DFT results

Ru2Mn4KTe2 (I4/mmm) by r²SCAN → V/N 20.6 Å3/atom
Sr2ZnO3 (P42/mcm) by r²SCAN → V/N 17.0 Å3/atom
Mn2Co4SiB (P4/mmm) by r²SCAN → V/N 10.1 Å3/atom
tetragonal SrHfO3 (I4/mcm) by r²SCAN → V/N 13.7 Å3/atom
Ba2AlF7 (P42/m) by GGA-PBE → V/N 17.7 Å3/atom
Ta3Co5B2 (P4/mbm) by r²SCAN → V/N 11.5 Å3/atom
FeF3 (R32) by r2SCAN+U → V/N 12.4 Å3/atom; vs observed: FeF3 (R-3c): volume = 12.98 Å³/atom (diffraction)
SrCa(OH)4 (I41/a) by r²SCAN → V/N 11.3 Å3/atom
TlRuMn2Te (P4/nmm) by r²SCAN → V/N 21.2 Å3/atom
CoKO2 (P4/nmm) by r²SCAN → V/N 14.2 Å3/atom; vs observed: volume = 14.36 Å³/atom (diffraction)